crystal & symmetry & case & theory & volume [Å³ per atom] & experimental value \\
\hline
defect stannite ZnGa2Se4 & I-42m & - & PET-OMat-S+D3(BJ) (machine-learned potential) & 24 & - \\
cesium sodium lanthanum iodide CsNa$_{2}$LaI$_{6}$ & R3, no. 146 & - & WC & 44 & - \\
Ti-Al-Mo-Ni compound Ti$_{5}$AlMo$_{3}$Ni$_{3}$ & Cmm2, no. 35 & - & EAM (force field) & 16 & - \\
Hg4SSe2Te & R3m & - & r2SCAN meta-GGA & 30 & - \\
NiAs-type barium oxide & - & +2.4% strain applied along the [1$\bar{1}$00] axis & B3LYP & 22 & - \\
Mo-Cu-Al compound MoCuAl & P4/nmm, no. 129 & - & HSE06 hybrid DFT & 14 & - \\
BSe & Fmm2 & - & HSE06+D3 & 17 & - \\
CaSrNI & P$\bar{3}$m1, no. 164 & - & PET-OMat-S (machine-learned potential) & 25 & - \\
ordered Mg$_{0.75}$Hg$_{0.25}$S & P$\bar{4}$3m, no. 215 & under 4 GPa & GGA-PBEsol & 22 & - \\
titanium silver hydride Ti$_{2}$AgH$_{2}$ & I4/mmm, no. 139 & - & HSE06 hybrid DFT & 11 & - \\
TlMgF$_{3}$ fluoroperovskite & - & - & PET-OMat-S (machine-learned potential) & 14 & - \\
calcium lanthanum zirconium oxide CaLa$_{2}$ZrO$_{6}$ & R3, no. 146 & - & SevenNet-l3i5 (machine-learned potential) & 15 & - \\
Ta-Mo compound TaMo$_{5}$ & Cmmm, no. 65 & - & TPSS & 16 & - \\
BaGa2B2O7 & R32 & - & r2SCAN meta-GGA & 16 & BaGa2B2O7 (Cmcm): volume = 12.36 Å³/atom (diffraction) \\
sodium mercury indium telluride Na$_{3}$Hg$_{2}$In$_{3}$Te$_{8}$ & P$\bar{4}$, no. 81 & - & GGA-PBEsol & 37 & - \\
La-Y-Ni compound La$_{3}$YNi$_{4}$ & Cm, no. 8 & - & HSEsol & 21 & - \\